DFT-PBEsol predicts that orthorhombic indium aluminum gallium phosphide (InAlGa2P4) (space group Amm2, no. 38) has a V/N of 21.5 A^3/atom. PBEsol+D3 predicts that SO2 (space group Pmc21) has a V/N of 13.4 A^3/atom. Experiment gives SO2 (Aea2) a volume of 18.45 Å³/atom (143 K, diffraction). GAM gives zinc-blende InSb (space group F-43m) (+3.6% uniaxial strain along [110]) a V/N of 39.3 A^3/atom. Experiment gives unstrained InSb (F-43m) a volume of 33.85 Å³/atom (diffraction). DFT (r2SCAN) gives tetragonal Ba4SbBiO (space group I4mm, no. 107) a V/N of 37.4 A^3/atom. DFT-PBEsol predicts that cubic Ti-Zn-Sn compound Ti6ZnSn (space group Pm-3, no. 200) has a V/N of 16.5 A^3/atom. rev-vdW-DF2 gives triclinic TlTeS (space group P1, no. 1) (biaxial ε∥ = +2.25%, (001) plane) a V/N of 31.3 A^3/atom. hybrid DFT (HSE06) gives cubic scandium silicide (Sc4Si3) (space group I-43d, no. 220) a V/N of 19.5 A^3/atom. LAK predicts that rhombohedral rhenium boride (ReB3) (space group R-3m, no. 166) has a V/N of 9.2 A^3/atom. HSE06+D3(BJ) gives rhombohedral Se4O9 (space group R-3, no. 148) (biaxial ε∥ = -2%, (0001) plane) a V/N of 11.8 A^3/atom. DFT-PBEsol predicts that cubic K2SCl6 (space group Fm-3m, no. 225) has a V/N of 24.9 A^3/atom. HSE03 gives CoNi5 (space group P4/mmm) (-1.6% uniaxial strain along [110]) a V/N of 11.0 A^3/atom. DFT-PBEsol predicts that La2PdZnO6 (space group R-3) has a V/N of 12.2 A^3/atom. DFT (r2SCAN) gives cubic Mo-Ru-Ni-Al compound MoRuNiAl (space group F-43m, no. 216) a V/N of 13.5 A^3/atom. DFT-PBEsol gives HfZr3Au2 (space group P4mm) a V/N of 20.3 A^3/atom. MACE-MPA-0 (machine-learned potential) predicts that A15 Nb3Sn (space group Pm-3n, no. 223) has a V/N of 19.0 A^3/atom. Experiment gives Nb3Sn (Pm-3n) a volume of 18.49 Å³/atom (diffraction). r2SCAN+SOC gives fluorite-type PtSn2 (biaxial ε∥ = +1%, (111) plane) a V/N of 22.8 A^3/atom. Experimentally, unstrained PtSn2 (Fm-3m) has a volume of 22.19 Å³/atom (diffraction).